{"compound": "NaNi₂GeAs", "space_group": "P4/nmm, no. 129", "method": "r2SCAN+rVV10", "total magnetic moment per atom [μB/atom]": 0.00}
{"compound": "Sc₂NiB₆", "space_group": "Cmmm, no. 65", "method": "GGA-PBE", "total magnetic moment per atom [μB/atom]": 0.00}
{"compound": "NaRuO₃", "space_group": "C2/m, no. 12", "method": "r2SCAN+rVV10", "total magnetic moment per atom [μB/atom]": 0.00}
{"compound": "orthorhombic lutetium nickelate", "method": "r²SCAN", "total magnetic moment per atom [μB/atom]": 0.20}
{"compound": "CsCaCu3F12", "space_group": "R-3m", "method": "r²SCAN", "total magnetic moment per atom [μB/atom]": 0.00}
{"compound": "YCo₄Al", "space_group": "P6₂22, no. 180", "method": "r²SCAN", "total magnetic moment per atom [μB/atom]": 1.05, "experiment": "YCo4Al (alloy, P6/mmm): saturation moment per atom = 0.7 μB (4 K, magnetisation to 9 T)"}
{"compound": "KLaS₂ (potassium lanthanum sulfide)", "space_group": "P-3m1, no. 164", "method": "r2SCAN+rVV10", "total magnetic moment per atom [μB/atom]": 0.00}
{"compound": "LuCo₅Pd₄", "space_group": "I4/mmm, no. 139", "method": "r²SCAN", "remark": "the magnetic order is undecided", "total magnetic moment per atom [μB/atom]": 1.02}
{"compound": "Ra₂AgO₃", "space_group": "P-1, no. 2", "method": "r²SCAN", "remark": "the magnetic order is undecided", "total magnetic moment per atom [μB/atom]": 0.00}
{"compound": "double perovskite Ba₂CoWO₆", "method": "GGA-PBE", "total magnetic moment per atom [μB/atom]": 0.00, "experiment": "saturation moment per atom = 0.21 μB (in a saturating field, 1.6 K, pulsed-field magnetization)"}
{"compound": "Sb₂O₃ (antimony(III) oxide)", "space_group": "Cmc2₁, no. 36", "method": "r2SCAN+rVV10", "total magnetic moment per atom [μB/atom]": 0.00}
{"compound": "Ba₃Ir₂H₁₂", "space_group": "P-3m1, no. 164", "method": "r²SCAN", "total magnetic moment per atom [μB/atom]": 0.00}
{"compound": "ZnBe₂N₂", "space_group": "I-4m2, no. 119", "method": "HSE", "total magnetic moment per atom [μB/atom]": 0.00}
{"compound": "K₅Cu₃Cl₉", "space_group": "I4mm, no. 107", "method": "r2SCAN+rVV10", "total magnetic moment per atom [μB/atom]": 0.06}
{"compound": "LuFe12", "space_group": "I4/mmm", "method": "r²SCAN", "total magnetic moment per atom [μB/atom]": 2.34}
{"compound": "NiCoMn₂Se₄", "space_group": "P1, no. 1", "method": "r²SCAN", "remark": "the magnetic order is undecided", "total magnetic moment per atom [μB/atom]": 0.62}
{"compound": "MgBe3Se4", "space_group": "I-42m", "method": "r2SCANh", "total magnetic moment per atom [μB/atom]": 0.00}
{"compound": "YCuP₂", "space_group": "P4/nmm, no. 129", "method": "r²SCAN", "total magnetic moment per atom [μB/atom]": 0.00}
{"compound": "Nd₈Pt₉Sb₇", "space_group": "F-43m, no. 216", "method": "r²SCAN", "remark": "4f moments left out", "total magnetic moment per atom [μB/atom]": 0.00}
{"compound": "La₃Mn₂I", "space_group": "P-62m, no. 189", "method": "GGA-PBE", "total magnetic moment per atom [μB/atom]": 0.86}
{"compound": "MnNbI₅", "space_group": "Ama2, no. 40", "method": "r2SCAN+U", "total magnetic moment per atom [μB/atom]": 0.00}
{"compound": "TiAl₂", "space_group": "I4₁/amd, no. 141", "method": "r²SCAN", "total magnetic moment per atom [μB/atom]": 0.00}
{"compound": "GdNi₃Be₂", "space_group": "P6/mmm, no. 191", "method": "r²SCAN", "total magnetic moment per atom [μB/atom]": 1.19}
{"compound": "KCuWS4", "space_group": "I-4", "method": "HSEsol", "total magnetic moment per atom [μB/atom]": 0.00}